HSE06 predicts that SrB2SiO6 (R-3, No. 148) has a lowest zone-center optical phonon frequency (negative if imaginary) of 136.3 cm-1.
r2SCAN predicts that NiCuSb2 (P-3m1) (-1% biaxial strain in the (11-20) plane) has a lowest zone-center optical phonon frequency (negative if imaginary) of 111.1 cm-1.
PBEsol gives Au2AgZn4 (R-3m, No. 166) a lowest zone-center optical phonon frequency (negative if imaginary) of 38.48 cm-1, a phonon-induced electrical resistivity parallel to the basal plane at 300 K of 7.590 micro-ohm cm, a phonon-limited electrical resistivity ρc at 300 K of 12.74 micro-ohm cm, an electron-phonon coupling parameter of 0.413 and an electronic mean free path at T = 300 K of 13.48 nm.
PBEsol gives Cu3AsSe4 (I-42m) a lowest zone-center optical phonon frequency (negative if imaginary) of 61.52 cm-1.
r2SCAN predicts that wurtzite-stannite Cu2CdSiSe4 ([100], [001] shear strain component = +2.25%) has a lowest zone-center optical phonon frequency (negative if imaginary) of 40.80 cm-1.
PBEsol predicts that vacancy-ordered double perovskite Rb2SnCl6 (Fm-3m) (-1% uniaxial strain along [001]) has a lowest zone-center optical phonon frequency (negative if imaginary) of 15.96 cm-1, an ε∞ (isotropic average) of 2.970, a long-wavelength index of refraction (isotropic average) of 1.724 and a double refraction (ne − no) of 0.000. When unstrained Rb2SnCl6 (Fm-3m) is measured, the refractive index is 1.665 (powder, at 589 nm, grain immersion in white light).
HSE06 predicts that Ti3Ir2PtAl3 (P-62m, No. 189) has a lowest zone-center optical phonon frequency (negative if imaginary) of 98.39 cm-1.
r2SCAN gives TiRhCuAl (F-43m, No. 216) a lowest zone-center optical phonon frequency (negative if imaginary) of 117.3 cm-1.
PBEsol predicts that Mn2CoAl (F-43m, No. 216) ([110], [001] shear strain component = +3%) (remark: doubtful) has a lowest zone-center optical phonon frequency (negative if imaginary) of 247.7 cm-1.
r2SCAN predicts that GeSiC2 (R3m) (-1% uniaxial strain along [0001]) has a lowest zone-center optical phonon frequency (negative if imaginary) of 174.2 cm-1, a Tr(κL)/3 at 300 K of 202.9 W/m·K, a phonon thermal conductivity κph in the plane normal to c at 300 K of 233.8 W/m·K, a lattice thermal conductivity parallel to c (300 K) of 141.2 W/m·K and a κl,avg (300 K, no isotope scattering) of 268.6 W/m·K.
PBEsol predicts that InSnCu4 (F-43m, No. 216) has a lowest zone-center optical phonon frequency (negative if imaginary) of 56.46 cm-1.
HSE06 predicts that AgInSn2 (P4/mmm, No. 123) has a lowest zone-center optical phonon frequency (negative if imaginary) of 31.96 cm-1.
PET-OMat-S (machine-learned potential) gives MgSnO3 (P2_1/m, No. 11) ([010] axis strained by -2.4%, remaining dimensions unchanged) a lowest zone-center optical phonon frequency (negative if imaginary) of 87.60 cm-1.
SevenNet-l3i5 (machine-learned potential) predicts that MgSnAsSb (R3m, No. 160) has a lowest zone-center optical phonon frequency (negative if imaginary) of 41.61 cm-1.
r2SCAN gives RbK2LaBr6 (R3, No. 146) ((0001) biaxial strain, ε = -1%) a lowest zone-center optical phonon frequency (negative if imaginary) of 34.00 cm-1, an ε∞ (isotropic average) of 2.554, a long-wavelength index of refraction (isotropic average) of 1.598 and a double refraction (ne − no) of 0.000.
HSE06 predicts that SnSi7 (Cm, No. 8) has a lowest zone-center optical phonon frequency (negative if imaginary) of 77.86 cm-1.